Calculations on cubic SrTiO<sub>3</sub> (space group No. 221) (+1.5% biaxial strain in the (001) plane) with rigid-ion Morse (force field) yield a mean atomic volume of 12.3 Å³ per atom. When unstrained SrTiO3 (Pm-3m) is measured, the volume is 11.91 Å³/atom (diffraction).

With r2SCAN+D4, we obtain for Ag2InGaO4 (space group P2/m) a mean atomic volume of 13.2 Å³ per atom.

Calculations on tetragonal Ge1 Ni2 Pd1 Si2 (space group No. 99) (at 4 GPa) with r2SCAN yield a mean atomic volume of 12.6 Å³ per atom.

With PET-OMat-S (machine-learned potential), we obtain for Ba2BiTaO6 (space group P4/mmm) (at 2.5 GPa) a mean atomic volume of 16.0 Å³ per atom.

Calculations on hexagonal B3 Ru7 (space group No. 186) (+1% biaxial strain in the (10-10) plane) with PET-MAD-S 1.6 (machine-learned potential) yield a mean atomic volume of 11.5 Å³ per atom. Experiment gives unstrained B3 Ru7 (P63mc) a volume of 11.37 Å³/atom (diffraction).

Calculations on orthorhombic Cu2 O3 Sr1 (space group No. 65) (-3.6% biaxial strain in the (010) plane) with PET-MAD-S 1.6 (machine-learned potential) yield a mean atomic volume of 12.5 Å³ per atom.

Calculations on SrBaZr2O6 (space group P4/mmm) with PBEsol yield a mean atomic volume of 14.4 Å³ per atom.

With PBEsol, we obtain for cubic Ni1 Pt1 (space group No. 221) a mean atomic volume of 12.7 Å³ per atom.

Calculations on Ag5CuGaSn (space group Pmm2) (+0.75% uniaxial strain along [100]) with CHGNet 0.3.0 (machine-learned potential) yield a mean atomic volume of 17.8 Å³ per atom.

Calculations on tetragonal Ag1 Pb3 (space group No. 139) (-1.5% biaxial strain in the (100) plane) with EAM (force field) yield a mean atomic volume of 26.6 Å³ per atom.

With rSCAN, we obtain for monoclinic ordered SnSe<sub>0.5</sub>Te<sub>0.5</sub> (space group No. 8) (+0.75% uniaxial strain along [001]) a mean atomic volume of 30.7 Å³ per atom.

Calculations on wurtzite MgTe (space group No. 186) with LDA yield a mean atomic volume of 33.0 Å³ per atom. When MgTe (P63mc) is measured, the volume is 33.00 Å³/atom (diffraction).

Calculations on Pt (space group Fm-3m) with PBE yield a mean atomic volume of 15.6 Å³ per atom. As measured, it has a volume of 15.08 Å³/atom (diffraction).

With PBEsol, we obtain for cubic Ho1 N1 (space group No. 225) a mean atomic volume of 13.7 Å³ per atom. Measurements on it find a volume of 14.47 Å³/atom (diffraction).

With PET-OMat-S (machine-learned potential), we obtain for monoclinic Hf1 N4 Si2 (space group No. 6) (-1% uniaxial strain along [010]) a mean atomic volume of 12.2 Å³ per atom.

With PBEsol, we obtain for rhombohedral Ge1 Hg1 O3 (space group No. 155) (-3% biaxial strain in the (0001) plane) a mean atomic volume of 11.4 Å³ per atom.

With PBE, we obtain for monoclinic Ge1 O6 Si2 (space group No. 5) (+0.8% biaxial strain in the (001) plane) a mean atomic volume of 13.8 Å³ per atom.

With PBEsol, we obtain for trigonal ordered Sn<sub>0.25</sub>Si<sub>0.75</sub> (space group No. 164) a mean atomic volume of 23.3 Å³ per atom.

Calculations on monoclinic C1 Cr1 Hf1 N1 (space group No. 8) with MACE-MPA-0 (machine-learned potential) yield a mean atomic volume of 10.0 Å³ per atom.

Calculations on orthorhombic ordered Zr<sub>0.25</sub>Ti<sub>0.75</sub>O<sub>2</sub> (space group No. 21) (+1.6% biaxial strain in the (010) plane) with PET-MAD-S 1.6+D3(BJ) (machine-learned potential) yield a mean atomic volume of 12.1 Å³ per atom.

With GFN1-xTB (tight binding), we obtain for orthorhombic C4 Nb1 Ti3 (space group No. 47) (-1.2% biaxial strain in the (001) plane) a mean atomic volume of 9.2 Å³ per atom.

Calculations on trigonal Al1 Ga5 P6 (space group No. 156) with MACE-MPA-0 (machine-learned potential) yield a mean atomic volume of 21.0 Å³ per atom.

Calculations on orthorhombic C4 Sc1 Ti3 (space group No. 65) with PET-MAD-S 1.6 (machine-learned potential) yield a mean atomic volume of 10.8 Å³ per atom.

With SevenNet-l3i5 (machine-learned potential), we obtain for orthorhombic Nb1 O4 Sc1 (space group No. 65) a mean atomic volume of 12.3 Å³ per atom.

Calculations on Co (space group Fm-3m) with SevenNet-0 (machine-learned potential) yield a mean atomic volume of 10.9 Å³ per atom. Experiment gives it a volume of 11.13 Å³/atom (291 K, diffraction).

With SevenNet-l3i5 (machine-learned potential), we obtain for Mo3Ni2Al4 (space group C222) a mean atomic volume of 14.3 Å³ per atom.

Calculations on monoclinic ordered W<sub>0.5</sub>Mo<sub>0.5</sub>Se<sub>2</sub> (space group No. 11) (+1.2% uniaxial strain along [100]) with PBE+D3(BJ) yield a mean atomic volume of 20.4 Å³ per atom.

Calculations on SnPbSeTe (space group P4/nmm) with rev-vdW-DF2 yield a mean atomic volume of 30.8 Å³ per atom.

Calculations on NaCl-type BaSe (at 0.5 GPa) with PBE+D3(BJ) yield a mean atomic volume of 35.4 Å³ per atom. Experimentally, BaSe (Fm-3m) at ambient pressure has a volume of 35.94 Å³/atom (diffraction).

With PBEsol, we obtain for rhombohedral B2 Cd1 Hf1 O6 (space group No. 148) (at 6 GPa) a mean atomic volume of 10.4 Å³ per atom.

Calculations on orthorhombic ordered CdS<sub>0.5</sub>Se<sub>0.5</sub> (space group No. 38) with rev-vdW-DF2 yield a mean atomic volume of 23.1 Å³ per atom.

Calculations on tetragonal C1 Cr1 Mo1 (space group No. 119) with PBEsol yield a mean atomic volume of 10.9 Å³ per atom.